First-principles data

1. monoclinic SnPtSSe₃ (Pm, monoclinic), two-dimensional crystal, 2-layer slab: HSE06@PBE computed Eg (direct) 1.713 eV
2. monoclinic InGa₂Al₃PN₅ (Cm, monoclinic): DFT-PBEsol V/N 13.0 Å3/atom
3. In2GaAsSb2 (Imm2), (010) surface, 6.7 Å film: RPBE computed Eg 0.18 eV
4. hcp silver (P6₃/mmc, hexagonal), neutral native silver interstitial, -0.75% biaxial strain in the (0001) plane, 36-atom supercell: DFT-PBE (remark: doubtful) DOS within ~0.4 eV of EF 0.298 states/eV per atom
5. monoclinic ordered In₀.₇₅Ga₀.₂₅N (Cm, monoclinic), (010)-oriented surface, d_slab = 5.2 Å: DFT-PBEsol nearest-neighbor distance averaged over all atoms 2.000 Å, extent of the slab's atomic coordinates along the surface normal 3.741 Å, minimum distance between any two atoms 1.854 Å
6. orthorhombic HfNb₂WO₈ (Pmmm, orthorhombic): DFT-r2SCAN (remark: doubtful: it includes the strain energy of another functional's geometry) formation energy from the elements -2.71 eV/atom
7. monoclinic MgZnSSe (Cm, monoclinic): PBE0@PBE computed Eg 3.33 eV
8. rhombohedral SnCdSeTe (R3m, rhombohedral): DFT-PBE DOS within ~0.4 eV of EF 0.173 states/eV per atom
9. monoclinic InGaS₃ (C2/m, monoclinic), (110)-oriented surface, d_slab = 11.0 Å: DFT-HSE06 computed Eg (direct) 1.093 eV [measured: bulk InGaS3 (P61): band gap 2.73 eV (imaging spectroscopic ellipsometry)]
10. B₂CTe, two-dimensional crystal: revPBE (remark: doubtful) DOS within ~0.4 eV of EF 0.224 states/eV per atom
11. rhombohedral GeSi₃C₃Sn (R3m, rhombohedral): SevenNet-0 (machine-learned potential) min. optical phonon freq. at Γ (imag. as negative) 66.70 cm⁻¹
12. monoclinic ZrHfBr₄Cl₂ (C2/m, monoclinic): DFT-r2SCAN DOS within ~0.4 eV of EF 0.247 states/eV per atom
13. HInO2 (Pmn21), (100) surface, 4.9 Å film: HSE06@PBE computed Eg 3.08 eV [measured: HInO2 (Pmn21): optical gap 3.7 eV (at an unstated temperature, by diffuse reflectance, on a powder)]
14. orthorhombic PtAl₇ (Fmmm, orthorhombic): EAM (force field) V/N 15.8 Å3/atom
15. orthorhombic Cs₂PbCdBr₅Cl (Pmmm, orthorhombic): DFT-PBEsol electron effective mass m* 0.34 mₑ
16. cubic NaCuZn₂H₆ (Fm3̄m, cubic): DFT-PBE V/N 9.3 Å3/atom